Computed values

Formula & Space group & System & Theory & Remark & Result & expt. \\
\hline
NbB$_2$ (niobium diboride) & P6$_3$/mmc, #194 & on the lattice of WB2 & HSE06 & doubtful & G$_{Hill}$ 271.2 GPa; Hill-averaged Young's modulus 657.0 GPa; stiffness matrix element C11 659.9 GPa; stiffness matrix element C12 170.1 GPa; ν$_{VRH}$ 0.211; longitudinal sound speed in the polycrystalline material 10.29 km s⁻¹ & unstrained NbB2 (P6/mmm): Young's modulus = 630 GPa \\
MoNb$_2$O$_8$ & C2/m, #12 & on the lattice of V2MoO8 & PBEsol & - & D(E) averaged from about 0.4 eV below to about 0.4 eV above E$_F$ 0.119 states/eV per atom & - \\
PbZrO3 & Pbam & +1% biaxial strain in the (001) plane & HSE06 & - & a-axis length 5.977 Å; b 11.91 Å; c-axis length 8.158 Å; mass per unit volume 7.924 g cm⁻³; average distance from each atom to its closest neighbor 2.137 Å; minimum first-shell distance around Zr 2.032 Å & PbZrO3 (Pbam): a = 5.884, b = 11.787, c = 8.231 Å (100 K, diffraction, on the paper's own axes); unstrained PbZrO3 (Pbam): density = 8.3 g/cm³ \\
CsScSe$_2$O$_8$ & P$\bar{3}$m1, #164 & on the lattice of ScTlSe2O8 & r2SCAN & doubtful: two programs disagree under PBEsol & hole effective mass (harmonic mean over directions) 2.868 m_e & - \\
OsAs6O12 & R-3 & - & rev-vdW-DF2 & - & formation energy from the elements -1.24 eV/atom & - \\
purple plague (AuAl$_2$) & - & -2% biaxial strain in the (111) plane & PBEsol & - & volume 17.7 Å3/atom & unstrained AuAl2 (Fm-3m): volume = 18.00 Å³/atom (diffraction) \\
SnZrPtSe$_6$ & P312, #149 & - & r2SCAN+rVV10 & - & volume 25.5 Å3/atom & - \\
ZnLaMg$_2$As$_3$ & P6$_3$/mmc, #194 & on the lattice of Mg2LaZnP3 & v2-sregTM & - & conduction-band effective mass 0.41 m_e & - \\
Cu$_2$Rb$_2$STe & Amm2, #38 & +1.5% uniaxial strain along [010] & PBEsol+D3(BJ) & - & calculated energy gap 1.42 eV & - \\
RhAuCs$_2$Cl$_6$ & Fm$\bar{3}$m, #225 & - & WC & - & 589 nm reflectivity 46.74 %; n(589 nm) 1.289; extinction coefficient k at 589 nm 2.108; n(193 nm) 1.987; extinction coefficient k at 193 nm 0.391 & - \\
Na3VSe4 & Immm & - & PBEsol & doubtful & hole effective mass (harmonic mean over directions) 3.875 m_e & - \\
RbLiMoO$_4$ (rubidium lithium molybdate) & P31c, #159 & - & vdW-DF-cx & doubtful & conduction-band effective mass 5.11 m_e & - \\
Al$_4$Cu$_5$Pt & P3m1, #156 & -1.2% biaxial strain in the (0001) plane & r2SCAN & - & ε$_{zz}$ (z normal to the (0001) plane) 0.827 % & - \\
NiV & Amm2, #38 & - & HSE06 & - & calculated energy gap 0.00 eV & - \\
K2Ti4O9 & C2/m & at 8 GPa & r2SCAN & doubtful & conduction-band effective mass 2.49 m_e & - \\
PdMnCo$_2$ & P4/nmm, #129 & - & PBEsol & - & bulk modulus K 191 GPa & - \\
C8H14O4 & P1 & -0.5% biaxial strain in the (010) plane & rVV10 & - & maximum distance from C to its first-shell neighbors 1.542 Å & - \\
Cu$_3$RhLa$_4$ & Pmm2, #25 & - & vdW-DF-cx & - & D(E) averaged from about 0.2 eV below to about 0.2 eV above E$_F$ 0.956 states/eV per atom & - \\
ZnGeN$_2$ (zinc germanium nitride) & R3m, #160 & - & PBEsol & - & volume 11.5 Å3/atom & ZnGeN2 (Pna21): volume = 11.40 Å³/atom (diffraction) \\
SrCd3Au4 & P3m1 & - & LAK & doubtful: it includes the strain energy of another functional's geometry & formation energy from the elements -0.32 eV/atom & - \\
Ca$_6$SO$_2$Br$_6$ & P$\bar{3}$1m, #162 & - & r2SCAN+D3(BJ) & - & formation energy from the elements -2.57 eV/atom & - \\
In$_4$SbSe$_3$ & I4/mmm, #139 & - & r2SCAN & - & D(E) averaged from about 0.2 eV below to about 0.2 eV above E$_F$ 0.360 states/eV per atom & - \\
SnZnSSe & P63mc & - & vdW-DF-C09 & - & conduction-band effective mass 0.73 m_e & - \\
Cs3RhH6 & Fm-3m & - & optB88-vdW & doubtful: it includes the strain energy of another functional's geometry & formation energy from the elements -0.51 eV/atom & - \\
Cd$_2$Au$_3$PdCa$_2$ & P3m1, #156 & on the lattice of Ca2PdAu3In2 & r2SCAN & - & D(E) averaged from about 0.2 eV below to about 0.2 eV above E$_F$ 0.354 states/eV per atom & - \\
GaAs$_5$ & Cc, #9 & at 6 GPa & LDA (VWN) & - & D(E) averaged from about 0.4 eV below to about 0.4 eV above E$_F$ 0.321 states/eV per atom & - \\
CuIrHf & Cmcm, #63 & - & r2SCAN & - & θ$_D$ from elastic constants 285.5 K & - \\
C$_4$H$_{16}$Cl$_6$N$_2$Pt & Immm, #71 & at 4 GPa & HSE06+D3 & - & maximum distance from C to its first-shell neighbors 1.085 Å; volumetric strain -20.48 % & - \\
BaCdCu2P2 & P-3m1 & - & PBEsol & - & volume 18.7 Å3/atom & - \\
In$_2$Ga$_3$As$_2$Bi$_3$ & Imm2, #44 & - & PBEsol & - & volume 30.2 Å3/atom & - \\
Ru5Ni3 & Im-3m & - & PBEsol & - & D(E) averaged from about 0.2 eV below to about 0.2 eV above E$_F$ 1.320 states/eV per atom; spin polarization near E$_F$ 20.60 %; maximum site-projected spin moment 0.446 μB & - \\
Co$_2$WNb$_2$Ti & I4mm, #107 & +3% biaxial strain in the (001) plane, other dimensions held & HSE06 & - & D(E) averaged from about 0.4 eV below to about 0.4 eV above E$_F$ 0.732 states/eV per atom; energy difference ΔE with respect to the unstrained lattice 41.56 meV per atom; avg. in-plane stress (+ = tension) 14.25 GPa & - \\